Calculated properties

compound  space group  system  experiment  theory  remark  result
CuGd₂O₄  I4/mmm  -  volume = 12.85 Å³/atom (diffraction)  r2SCAN meta-GGA  -  volume per atom 12.8 Å³/atom
MoGe₂  P6₂22  -  -  GGA-PBEsol  -  K_0 181 GPa
NpK₂O₄  I4/mmm  -  -  r2SCAN meta-GGA  -  G-modulus 31 GPa; E-modulus 80 GPa
SrGa2As2  P2/m  -  -  r2SCAN+rVV10  -  net spin moment 0.00 Bohr magnetons per atom
ZnCd₄Te₅  I4̄  -  -  HSE06 hybrid DFT  -  volume per atom 34.0 Å³/atom
PbMg8Hg7O16  C2/m  -  -  B3LYP  -  theoretical fundamental gap including spin–orbit effects 1.08 eV; density ρ 7.60 g/cm³; energy relative to the most stable decomposition products 115 meV atom⁻¹
chalcopyrite GaLiTe₂(211) surface  -  -  -  r2SCAN meta-GGA  -  surface energy σ 0.42 J/m^2
VIr₇N₁₆  P1  -  -  r2SCANh  -  formation energy per atom 0.23 eV/atom
In₃Pd₂Hf₃  P6̄2m  -  -  r2SCAN meta-GGA  -  formation energy per atom -0.51 eV/atom
FeB-type HfSi  Pnma  (001) surface, slab: large  -  r2SCAN meta-GGA  -  r²SCAN ΔE_ads(H) -0.18 eV
Sn₂Te₃  R3̄m  -  -  r2SCAN+rVV10  -  volume per atom 31.8 Å³/atom
Pr₇LaCs₂₄O₂₄(112̄) surface  Cm  -  -  r2SCAN meta-GGA  perhaps lowered by a distortion  surface energy σ 0.22 J/m^2